Computed values

HSE06 gives Ba<sub>3</sub>Hf<sub>2</sub>O<sub>7</sub> (I4/mmm) a calculated VBM–CBM gap of 5.21 eV.
r²SCAN predicts that the (130) face of CdGeO<sub>3</sub> (C2/c) has a surface energy per unit area of 0.81 J m-2.
r²SCAN gives the (101) face of Cu<sub>2</sub>BeSnTe<sub>4</sub> (I-4) a surface energy per unit area of 0.41 J m-2.
HSE06 gives GdRb₃Br₆ (C2/c, no. 15) a calculated VBM–CBM gap of 5.32 eV.
r²SCAN predicts that the (112) face of Ca<sub>2</sub>NiPd<sub>2</sub> (Immm) (spin polarization neglected) has a surface energy per unit area of 1.04 J m-2.
HSE06 predicts that Sc<sub>2</sub>GeS (R-3m) has a mass density of 4.15 g/cm3 and an energy relative to competing phases of 31 meV atom⁻¹.
r2SCAN+rVV10 predicts that AgCuZrTe<sub>3</sub> (C2/m) has a shear modulus μ of 22 GPa and a Young's modulus of 56 GPa.
r2SCAN+rVV10 predicts that BaMnS2 (Pnma) has a mass density of 4.26 g/cm3, an energy relative to competing phases of -13 meV atom⁻¹ and a cohesive energy of 4.77 eV atom⁻¹. When it is measured, the density is 4.11 g/cm³ (SrZnO2 type, pycnometry).
r²SCAN predicts that ThCr2Si2-type LaCo<sub>2</sub>Si<sub>2</sub> has a mass density of 6.41 g/cm3, an energy relative to competing phases of -68 meV atom⁻¹, a cohesive energy of 5.19 eV atom⁻¹ and a total density of states (TDOS) at E<sub>F</sub> of 0.58 per eV per atom.
r2SCANh gives alpha-Zn<sub>3</sub>V<sub>2</sub>O<sub>8</sub> an atomic volume of 11.0 Å³ per atom.
B3LYP predicts that AgCoF6 (P-1) has an enthalpy of formation of -1.66 eV atom⁻¹.
r²SCAN predicts that Li<sub>2</sub>BeSiS<sub>4</sub> (I-4) has a calculated VBM–CBM gap of 3.66 eV.
HSE06 predicts that Hg<sub>3</sub>WO<sub>6</sub> (P-1) has a calculated direct band gap of 2.01 eV.
r2SCAN+rVV10 gives SbTeS<sub>3</sub> (P2<sub>1</sub>/m) a net magnetization of 0.00 μB per atom.
MPB, on r2SCAN+rVV10 with the gap of HSE06 gives TlLaTe<sub>2</sub> (R-3m) a smallest centre-to-centre separation of a waveguide pair at λ = 1310 nm of 1061 nm.
r2SCAN+rVV10 gives V<sub>8</sub>O (C2/m) a shear modulus μ of 79 GPa and a Young's modulus of 210 GPa.
HSE06 predicts that ThTi2O6 (C2/m) has a net magnetization of 0.00 μB per atom.
r2SCAN+rVV10, with independent particles gives 4Hb-TaS<sub>2</sub> (P6<sub>3</sub>/mmc) a k<sub>film</sub>(365 nm) of 1.03 and a Re(ñ) of the film at 365 nm of 2.81.
r²SCAN predicts that SrGeTeO<sub>6</sub> (P312) has a bulk modulus of 112 GPa.
r2SCAN with independent particles and HSE06's gap, at 589 nm predicts that ZnMoO<sub>4</sub> (P-1) has a birefringence Δn at 589 nm for a photon energy below the direct gap of 0.021 and an index of refraction at λ = 589 nm (if hν is below the direct bandgap) of 1.98.
r2SCAN+rVV10 predicts that hibonite (CaAl<sub>12</sub>O<sub>19</sub>) has an atomic volume of 9.1 Å³ per atom.
Boltzmann equation in r2SCAN+U gives MgFeGe<sub>2</sub>O<sub>6</sub> (C2/c) (temperature: 300) a r2SCAN+U BTE mode-averaged phonon linewidth normalized by frequency at 300 K of 1.32 % and a proportion of κ<sub>lat</sub> due to intermode phonon tunnelling at 300 K (Boltzmann transport, r²SCAN+U) of 4.48 %.
r²SCAN gives Rb2SiS3 (C2/m) an enthalpy of formation of -1.31 eV atom⁻¹.
r²SCAN predicts that the (01-15) face of MgPt<sub>3</sub>Ga<sub>3</sub> (R3m) has a surface energy per unit area of 0.96 J m-2.
r2SCAN+rVV10 predicts that Li<sub>2</sub>ZnSiSe<sub>4</sub> (I-4) has a mass density of 3.93 g/cm3, an energy relative to competing phases of -17 meV atom⁻¹ and a cohesive energy of 3.54 eV atom⁻¹.
r²SCAN gives Ca4Al6O13 (I-43m) an atomic volume of 14.8 Å³ per atom. In the lab, it shows a volume of 15.12 Å³/atom (diffraction).
r²SCAN predicts that Mg<sub>2</sub>RuSn (P6<sub>3</sub>/mmc) has an atomic volume of 19.3 Å³ per atom.
r²SCAN gives La<sub>2</sub>Zr<sub>3</sub>Si<sub>4</sub> (P2<sub>1</sub>/c) a mass density of 5.63 g/cm3, an energy relative to competing phases of 21 meV atom⁻¹, a cohesive energy of 5.70 eV atom⁻¹ and a total density of states (TDOS) at E<sub>F</sub> of 0.67 per eV per atom.
r²SCAN gives Na<sub>2</sub>SrO<sub>2</sub> (P-3m1) a shear modulus μ of 44 GPa and a Young's modulus of 108 GPa.
r2SCAN+rVV10 gives Cs<sub>2</sub>LiNbTe<sub>4</sub> (Fddd) an atomic volume of 40.6 Å³ per atom.
r²SCAN gives Er2Si2O7 (C2/m) a lattice thermal conductivity along the most conductive direction at 300 K (BTE, r2SCAN) of 10.98 W m⁻¹ K⁻¹.
r²SCAN gives the (11-21) face of Zr<sub>6</sub>N (P-31m) a surface energy per unit area of 1.82 J m-2.